First-principles data

NbCrN2 (space group P-6m2); PBE; formation energy -0.69 eV/atom
BaMnSb2 (space group I4/mmm), -2.4% biaxial strain in the (100) plane; LDA; largest spin moment on one atom 3.757 μB [observed: BaMnSb2 (I4/mmm): ordered moment = 3.95 μB (for Mn, at 4 K, by neutron diffraction, on a single crystal)]
Ag5F3I2 (space group Immm), at p = 3 GPa; LDA; theoretical band gap 0.00 eV
In3GaSb4 (space group R3m), +0.75% uniaxial strain parallel to [0001]; PBE; volume 35.1 Å³/atom
TiPd austenite; AM05; formation energy -0.46 eV/atom
CoPdSn4 (space group P4/mmm); PBEsol (remark: without LO-TO splitting); highest zone-center phonon 187 cm-1
CdI2-type magnesium iodide; PBE+D3(BJ); theoretical smallest direct gap 3.756 eV
HfTiO4 (hafnium titanate) (space group P2_1/c), +2% uniaxial strain parallel to [100]; PBEsol; longest distance from O to its first shell of neighbours 2.098 Å; mean transverse strain -0.678 %
ScNbO4 (space group P-4m2), at 20 GPa; PBE; theoretical band gap 1.86 eV [observed: ScNbO4 (monoclinic wolframite-type, P2/c) at ambient pressure: band gap = 4.8 eV (powder, UV-vis diffuse reflectance)]
Ti3Pt (space group Pm-3n), uniaxial ε_[111] = +3%, ε_⊥ = 0; r2SCAN; density of states within about 0.2 eV of the Fermi level 1.187 states/eV per atom
Fe2P-type Pt2Ge (space group P-62m), +0.75% uniaxial strain along [1-100]; optB86b-vdW; density of states within about 0.2 eV of the Fermi level 0.224 states/eV per atom
Cs2Zn2Cl3Br3 (space group P-6m2), +1.2% (10-10) biaxial strain; PET-OMat-S (machine-learned potential); energy relative to the unstrained cell 0.895 meV/atom; mean in-plane stress, positive in tension 0.362 GPa
PbBe3O4 (space group P-62c); r2SCAN (remark: doubtful: it includes the strain energy of another functional's geometry); formation energy -2.47 eV/atom
WMo (space group Ama2); PET-OMat-S (machine-learned potential); volume 16.2 Å³/atom
PbSi2C3 (space group P3m1), at p = 6 GPa; PBE; volume 12.7 Å³/atom
rock salt scandium nitride (space group Fm-3m); PET-MAD-S 1.6 (machine-learned potential); shear modulus (Hill average) 171.6 GPa; Young's modulus (Hill average) 401.7 GPa; elastic constant C11 425.9 GPa; elastic constant C12 91.62 GPa; elastic constant C44 174.7 GPa; Poisson's ratio (Hill average) 0.170